{"compound": "AgBiPCl", "space_group": "Pmn21", "method": "SevenNet-l3i5+D3(BJ) (machine-learned potential)", "volume [Å³ per atom]": 22.9}
{"compound": "Ta1 Te4 W1", "system": "2D sheet", "method": "MACE-MPA-0 (machine-learned potential)", "formation energy [eV per atom]": -0.22}
{"compound": "S8 Sn1 Ti2 Zr1", "system": "2D sheet, both in-plane lattice constants changed by +4%", "method": "GFN1-xTB (tight binding)", "theoretical smallest direct gap [eV]": 0.518}
{"compound": "tetragonal Ga2 Mn3 N2 V3", "space_group": "P-4m2", "system": "-1.5% biaxial strain parallel to (110)", "method": "MACE-MPA-0 (machine-learned potential)", "energy relative to the unstrained cell [meV/atom]": 4.554, "mean in-plane stress, positive in tension [GPa]": -4.096}
{"compound": "trigonal Ag4 Li2 O3", "space_group": "P-3m1", "method": "PBE", "remark": "doubtful: it includes the strain energy of another functional's geometry", "formation energy [eV per atom]": -0.42}
{"compound": "TiMo2NbS8", "space_group": "P3m1", "system": "-3% uniaxial strain along [1-100], other dimensions held", "method": "LDA", "density of states within about 0.4 eV of the Fermi level [states/eV per atom]": 0.297}
{"compound": "tetragonal Co1 Fe1 Mn2 Ti2 V2", "space_group": "P4mm", "system": "+2% uniaxial deformation along [001]", "method": "SevenNet-0 (machine-learned potential)", "energy relative to the unstrained cell [meV/atom]": 2.454, "uniaxial stress, positive in tension [GPa]": 3.086}
{"compound": "half-Heusler TiPtGe", "system": "+0.5% biaxial strain parallel to (111)", "method": "r2SCAN", "lowest optical phonon at the zone centre (negative if imaginary) [cm⁻¹]": 193.6}
{"compound": "ZrAl3-type Pd3Tl", "space_group": "I4/mmm", "system": "+1% biaxial strain parallel to (110)", "method": "PET-OMAD-S (machine-learned potential)", "volume [Å³ per atom]": 16.2}
{"compound": "beta-TeO3", "system": "at 5 gigapascals", "experiment": "TeO3 (R-3c) at ambient pressure: band gap = 3.1 eV (reanalysis of a published diffuse reflectance spectrum)", "method": "HSE06@PBE", "theoretical band gap [eV]": 2.67}
{"compound": "monoclinic Ge3 Ir1 Pd3 Pt2", "space_group": "Pm", "system": "-1.5% biaxial strain parallel to (010)", "method": "PBEsol", "volume [Å³ per atom]": 14.9}
{"compound": "hexagonal Bi1 Ca3 P1", "space_group": "P-6m2", "method": "r2SCAN", "theoretical smallest direct gap [eV]": 0.581}